Simulation summary

Experimentally, Ti3C2Si (P63/mmc) has a volume of 12.06 Å³/atom (diffraction). Calculations on Ti3C2Si MAX phase with r2SCAN+SOC yield a volume per atom of 12 Å^3/atom.
With PET-OMat-S (machine-learned potential), we obtain for NiAl [Pmmn] (remark: without LO-TO splitting) a maximum zone-center phonon frequency (no LO-TO splitting) of 349 cm^-1.
With PET-OMat-S (machine-learned potential), we obtain for tetragonal Ga4NAs2Bi [I-42m, no. 121] an enthalpy of formation of -0.1 eV per atom.
Experiment gives RuS2 (Pa-3) a smallest direct gap of 1.85 eV. With v2-sregTM, we obtain for orthorhombic RuS2 (ruthenium disulfide) [Pnnm, no. 58] a calculated minimum direct band gap of 1.575 eV.
Calculations on orthorhombic SiO2 (silica) [C2221, no. 20] (+2.4% [100]/[010] shear strain) with Vashishta (force field) yield an energy difference ΔE with respect to the unstrained lattice of 0.445 meV/atom and a shear stress σs of 0.435 GPa.
With PBEsol, we obtain for Ga2O3 [R3m] an E − E(C2/m) of 72.24 meV/atom.
Calculations on rhombohedral MoSiC2 [R3m, no. 160] with sX-LDA yield a density of states within about 0.2 eV of the Fermi energy of 0.247 states/eV per atom and a mean Fermi speed of 4.251 10⁵ m/s.
Calculations on tetragonal Mn2ZrAs2 [I4/mmm, no. 139] with PBEsol yield a density of states within about 0.2 eV of the Fermi energy of 0.676 states/eV per atom, a DOS spin polarization near EF of -20.01 %, a modulus of rigidity (Hill average) of 21.28 GPa, a VRH-averaged elastic modulus E of 60.76 GPa, an elastic stiffness constant C11 of 204.4 GPa and an elastic stiffness constant C12 of 157.3 GPa.
Calculations on tetragonal Ga3BP4 [P-4m2, no. 115] (+2.25% equibiaxial strain in (001)) with LDA (remark: without LO-TO splitting) yield a maximum zone-center phonon frequency (no LO-TO splitting) of 621 cm^-1.
Calculations on monoclinic ordered Hf0.25Zr0.75O2 [Pm, no. 6] with PBEsol yield a B0 of 248 GPa.
In the lab, unstrained Lu2C3N6 (R32) shows a = 6.273, c = 14.681 Å (293 K, diffraction). With r²SCAN, we obtain for Lu2C3N6 [R32] (+2.25% biaxial strain in the (10-10) plane) a c-axis length of 15.26 Å, a density ρ of 4.633 g/cm³, a mean nearest-neighbour distance of 1.418 Å, a distance from nitrogen to the closest atom in its first coordination shell of 1.225 Å, a maximum first-shell bond length around nitrogen of 1.226 Å and a strain perpendicular to the (10-10) plane of -3.403 %.
Calculations on CoZn [Pm-3m] with PBEsol yield a calculated E_gap of 0.0 eV.
With r²SCAN, we obtain for Ta4GaSi [I422] an enthalpy of formation of -0.5 eV per atom.
With mBEEF, we obtain for SnZn3Se3Te [R3m] (remark: doubtful: it includes the strain energy of another functional's geometry) an enthalpy of formation of -0.5 eV per atom.
With WC, we obtain for monoclinic Al5Ni [C2/m, no. 12] a calculated E_gap of 0.0 eV.
Calculations on TaWCr2 [Fm-3m] with r²SCAN (remark: without LO-TO splitting) yield a maximum zone-center phonon frequency (no LO-TO splitting) of 294 cm^-1.
Calculations on monoclinic ordered Cd0.4Hg0.4Zn0.2S [Cm, no. 8] with r2SCAN+SOC yield a volume per atom of 24 Å^3/atom.
Calculations on monoclinic K3GeSe3 [C2/m, no. 12] (-2.4% equibiaxial strain in (010)) with GW (G₀W₀@r2SCAN) yield a calculated E_gap of 3.7 eV.
With PBEsol, we obtain for cubic ordered Mg0.25Hg0.75Se [P-43m, no. 215] (in the unit cell of MgHg3S4) a calculated minimum direct band gap of 0.155 eV.
Calculations on Cs2AgBr [P4/mmm] with evGW0@r2SCAN yield a calculated E_gap of 2.2 eV.
Calculations on orthorhombic ordered Hg0.75Zn0.25S0.5Te0.5 [Amm2, no. 38] with HSE06 yield a CBM effective mass of 0.04 m0.
Calculations on zeta-V4C3 with r2SCAN+rVV10 (remark: doubtful: it includes the strain energy of another functional's geometry) yield an enthalpy of formation of -0.6 eV per atom.
Calculations on rhombohedral WLu6O12 [R-3, no. 148] with PBEsol yield a mean electronic dielectric constant ε∞ of 4.824, a directionally averaged long-wavelength refractive index of 2.196 and a birefringence n∥ − n⊥ relative to the optic axis of -0.048.
Calculations on NbNi3 [Pmmn] with HSE06 yield a lowest zone-center optical phonon frequency (negative if imaginary) of 137.4 cm^-1.
With HSE06, we obtain for cubic GaPtFeMn [F-43m, no. 216] (remark: doubtful) an enthalpy of formation of -0.3 eV per atom.
Calculations on triclinic AuAgK2Cs2Sb2 [P-1, no. 2] with r²SCAN yield an enthalpy of formation of -0.6 eV per atom.
Calculations on trigonal Al3N2Sb [P3m1, no. 156] with r²SCAN yield an enthalpy of formation of -0.9 eV per atom.
With PET-OMat-S (machine-learned potential), we obtain for cubic PdRuYLa [F-43m, no. 216] a lowest zone-center optical phonon frequency (negative if imaginary) of 65.35 cm^-1.
Calculations on cubic Ru2ZrSi [Fm-3m, no. 225] with LC-ωPBE yield a calculated minimum direct band gap of 5.116 eV.
In experiments on unstrained BaF2 (Fm-3m), the thermal conductivity is 0.109 W/(cm K) (single crystal, 305 K). With PBEsol, we obtain for cubic barium fluoride (-0.8% equibiaxial strain in (110)) a lowest zone-center optical phonon frequency (negative if imaginary) of 183.7 cm^-1, a directionally averaged lattice thermal conductivity κL at 300 K of 7.112 W/m-K and a directionally averaged lattice thermal conductivity at 300 K without isotope scattering of 7.130 W/m-K.
Calculations on orthorhombic ordered Hg0.25Zn0.75S0.5Se0.5 [Cmm2, no. 35] with r²SCAN yield a hole effective mass (harmonic mean over directions) of 0.296 m0.
Calculations on monoclinic ordered In0.75Ga0.25P0.75As0.25 [Cm, no. 8] (+1.2% equibiaxial strain in (001)) with DSH yield a calculated minimum direct band gap of 1.098 eV.